DFT results

[HSE06 hybrid DFT] magnesium ditantalate (space group Pbcn, orthorhombic): static dielectric constant = 17; vs measured: MgTa2O6 (P42/mnm): static permittivity = 30.3 (ceramic, at microwave frequency)
[r2SCAN, with HSE06's ε∞] ScMoO4 (space group P2/c): static dielectric constant = 51
[PBE0] AgAuF4 (space group I4/mcm): static dielectric constant = 6
[r2SCAN+U, with HSE06's ε∞] magnesium manganese fluoride MgMnF5 (space group P-1, triclinic): static dielectric constant = 6
[r2SCANh] LiPbP3O9 (space group P-1, triclinic): static dielectric constant = 11
[r2SCAN+rVV10] KSbS2 (space group P21/c, monoclinic): static dielectric constant = 19
[r2SCAN+U, with HSE06's ε∞] perovskite yttrium orthochromite: static dielectric constant = 16; vs measured: static permittivity = 21.7 (polycrystal, impedance spectroscopy)
[r2SCAN+rVV10] LaDyO3 (space group Pnma): static dielectric constant = 41
[HSEsol] Ba2SbCl (space group R-3m): static dielectric constant = 16
[r2SCAN+U, with HSE06's ε∞] kanonaite (MnAlSiO5): static dielectric constant = 7
[HSEsol] ordered Mg0.5Hg0.5Se (space group I-42d, tetragonal): static dielectric constant = 11
[r2SCANh] calcium wolframate (space group I41/a, tetragonal): static dielectric constant = 10; vs measured: static permittivity = 10 (ceramic, microwave frequency)
[HSEsol] Al5As3S3 (space group Cm, monoclinic): static dielectric constant = 9
[HSE06 hybrid DFT] beta-trisilicon tetranitride: static dielectric constant = 8; vs measured: static permittivity = 7.9 (β, ceramic, 298 K)
[HSE06 hybrid DFT] Na2MgSiO4 (space group Pc): static dielectric constant = 5
[PBE0] Na3Sr2SbO6 (space group Fddd, orthorhombic): static dielectric constant = 11